First-principles data

formula & space group & functional & result & experiment \\
\hline
Sc$_2$GeTe$_4$ & C2/m, #12 & Boltzmann equation in the hybrid HSE06 & coherence (tunnelling) conductivity normalised to total κ$_L$ at 300 K (HSE06 + BTE) 21.73 %; lattice thermal conductivity anisotropy ratio κ$_{max}$/κ$_{min}$ at 300 K (BTE, HSE06) 1.33; HSE06 lattice thermal conductivity along the least conductive direction at 300 K 0.79 W/m-K; phonon ⟨Γ/ω⟩ at 300 K (HSE06, BTE) 6.48 %; HSE06-BTE ⟨κ$_l$⟩ at 300 K 0.90 W/m-K & - \\
AgCuInGaTe$_4$ & I-4, #82 & Boltzmann equation in the hybrid HSE06 & coherence (tunnelling) conductivity normalised to total κ$_L$ at 300 K (HSE06 + BTE) 2.06 %; lattice thermal conductivity anisotropy ratio κ$_{max}$/κ$_{min}$ at 300 K (BTE, HSE06) 1.00; HSE06-BTE phonon thermal conductivity at 300 K, minimised over all directions 3.80 W/m-K; phonon ⟨Γ/ω⟩ at 300 K (HSE06, BTE) 2.04 %; average lattice thermal conductivity at 300 K (HSE06) 3.8 W/m-K & - \\
Ca2Si5N8 & Cc & Boltzmann equation in the hybrid HSE06 & coherence (tunnelling) conductivity normalised to total κ$_L$ at 300 K (HSE06 + BTE) 11.61 %; lattice thermal conductivity anisotropy ratio κ$_{max}$/κ$_{min}$ at 300 K (BTE, HSE06) 1.63; HSE06-BTE phonon thermal conductivity at 300 K, minimised over all directions 4.40 W/m-K; phonon ⟨Γ/ω⟩ at 300 K (HSE06, BTE) 1.32 %; average lattice thermal conductivity at 300 K (HSE06) 6.05 W/m-K & - \\
In$_2$GeTe & I-42d, #122 & Boltzmann equation in the hybrid HSE06 & coherence (tunnelling) conductivity normalised to total κ$_L$ at 300 K (HSE06 + BTE) 1.70 %; phonon ⟨Γ/ω⟩ at 300 K (HSE06, BTE) 0.98 % & - \\
BaWN$_3$ & P2$_1$/c, #14 & Boltzmann equation in the hybrid HSE06 & coherence (tunnelling) conductivity normalised to total κ$_L$ at 300 K (HSE06 + BTE) 10.00 %; lattice thermal conductivity anisotropy ratio κ$_{max}$/κ$_{min}$ at 300 K (BTE, HSE06) 2.01; HSE06-BTE phonon thermal conductivity at 300 K, minimised over all directions 1.54 W/m-K; mode-averaged phonon linewidth normalized by frequency at 300 K with the HSE06 hybrid functional 2.2 %; average lattice thermal conductivity at 300 K (HSE06) 2.48 W/m-K & - \\
BaMgScF7 & P21/c & Boltzmann equation in the hybrid HSE06 & coherence (tunnelling) conductivity normalised to total κ$_L$ at 300 K (HSE06 + BTE) 45.00 %; lattice thermal conductivity anisotropy ratio κ$_{max}$/κ$_{min}$ at 300 K (BTE, HSE06) 1.30; HSE06-BTE phonon thermal conductivity at 300 K, minimised over all directions 1.10 W/m-K; phonon ⟨Γ/ω⟩ at 300 K (HSE06, BTE) 4.40 %; average lattice thermal conductivity at 300 K (HSE06) 1.3 W/m-K & - \\
Na$_3$AlP$_2$ & Ibam, #72 & Boltzmann equation in the hybrid HSE06 & coherence (tunnelling) conductivity normalised to total κ$_L$ at 300 K (HSE06 + BTE) 25.57 %; lattice thermal conductivity anisotropy ratio κ$_{max}$/κ$_{min}$ at 300 K (BTE, HSE06) 1.58; HSE06-BTE phonon thermal conductivity at 300 K, minimised over all directions 1.11 W/m-K; phonon ⟨Γ/ω⟩ at 300 K (HSE06, BTE) 6.48 %; average lattice thermal conductivity at 300 K (HSE06) 1.37 W/m-K & - \\
ZnIn2Te4 & I-4 & Boltzmann equation in the hybrid HSE06 & coherence (tunnelling) conductivity normalised to total κ$_L$ at 300 K (HSE06 + BTE) 1.24 %; lattice thermal conductivity anisotropy ratio κ$_{max}$/κ$_{min}$ at 300 K (BTE, HSE06) 1.12; HSE06-BTE phonon thermal conductivity at 300 K, minimised over all directions 3.48 W/m-K; phonon ⟨Γ/ω⟩ at 300 K (HSE06, BTE) 0.98 %; HSE06-BTE ⟨κ$_l$⟩ at 300 K 3.62 W/m-K; directionally averaged HSE06 κ$_L$ at 300 K with 20 nm grains 0.997 W/m-K & thermal conductivity = 2.1 W/(m K) (300 K) \\
CuMg$_2$AlSe$_4$ & I-42m, #121 & Boltzmann equation in the hybrid HSE06 & coherence (tunnelling) conductivity normalised to total κ$_L$ at 300 K (HSE06 + BTE) 3.12 %; lattice thermal conductivity anisotropy ratio κ$_{max}$/κ$_{min}$ at 300 K (BTE, HSE06) 1.08; HSE06-BTE phonon thermal conductivity at 300 K, minimised over all directions 4.82 W/m-K; phonon ⟨Γ/ω⟩ at 300 K (HSE06, BTE) 2.08 %; average lattice thermal conductivity at 300 K (HSE06) 4.94 W/m-K & - \\
PrGaO3 & Pnma & Boltzmann equation in the hybrid HSE06 & coherence (tunnelling) conductivity normalised to total κ$_L$ at 300 K (HSE06 + BTE) 9.41 %; lattice thermal conductivity anisotropy ratio κ$_{max}$/κ$_{min}$ at 300 K (BTE, HSE06) 1.30; HSE06-BTE phonon thermal conductivity at 300 K, minimised over all directions 5.04 W/m-K; phonon ⟨Γ/ω⟩ at 300 K (HSE06, BTE) 2.71 %; HSE06-BTE ⟨κ$_l$⟩ at 300 K 5.91 W/m-K; directionally averaged HSE06 κ$_L$ at 300 K with 20 nm grains 2.68 W/m-K & - \\
Sr4HfO6 & R-3c & Boltzmann equation in the hybrid HSE06 & coherence (tunnelling) conductivity normalised to total κ$_L$ at 300 K (HSE06 + BTE) 17.83 %; ratio of the largest to the smallest principal lattice thermal conductivity at 300 K calculated with the HSE06 hybrid functional 1.52; HSE06 lattice thermal conductivity along the least conductive direction at 300 K 2.23 W/m-K; mode-averaged phonon linewidth normalized by frequency at 300 K with the HSE06 hybrid functional 3.2 %; HSE06-BTE ⟨κ$_l$⟩ at 300 K 2.61 W/m-K & - \\
CaHgO$_2$ & R-3m, #166 & Boltzmann equation in the hybrid HSE06 & coherence (tunnelling) conductivity normalised to total κ$_L$ at 300 K (HSE06 + BTE) 1.23 %; ratio of the largest to the smallest principal lattice thermal conductivity at 300 K calculated with the HSE06 hybrid functional 1.58; HSE06 lattice thermal conductivity along the least conductive direction at 300 K 11.64 W/m-K; mode-averaged phonon linewidth normalized by frequency at 300 K with the HSE06 hybrid functional 2.1 %; HSE06-BTE ⟨κ$_l$⟩ at 300 K 13.90 W/m-K & - \\